In7Co4Tb3 in C2/m, No. 12
functional: DFT (PBE)
formation energy: -0.15 eV per atom

Ni3Pd in R-3m, No. 166
functional: MACE-MPA-0 (machine-learned potential)
formation energy: 0.07 eV per atom

ZnSnO2 in P4mm, No. 99
functional: rev-vdW-DF2
formation energy: -1.27 eV per atom

PtSi in Pm-3m
functional: SevenNet-0 (machine-learned potential)
formation energy: -0.29 eV per atom
experiment: PtSi (Pnma): formation enthalpy -120 kJ/mol (298.15 K)

potassium tetrafluoroscandate (KScF4) in I-4m2, No. 119
functional: revPBE
formation energy: -3.38 eV per atom

WNb in Cmmm, No. 65
functional: PET-OMat-S (machine-learned potential)
formation energy: -0.03 eV per atom

Ge3Sn2C3 in P3m1, No. 156
functional: DFT (PBEsol)
remark: doubtful: it includes the strain energy of another functional's geometry
formation energy: 0.41 eV per atom

In5P4As in R3m, No. 160
functional: DFT-LDA
formation energy: -0.20 eV per atom

NbWSi in P-62m
functional: DFT (PBEsol)
formation energy: -0.49 eV per atom

Sn2Ge3Si7 in Cm, No. 8
functional: r2SCAN meta-GGA
formation energy: 0.12 eV per atom

Ga5P3As2 in R3m, No. 160
functional: r2SCAN meta-GGA
formation energy: -0.49 eV per atom

HZO (HfZrO4) in Pmmn, No. 59
functional: MACE-MPA-0+D3(BJ) (machine-learned potential)
formation energy: -3.66 eV per atom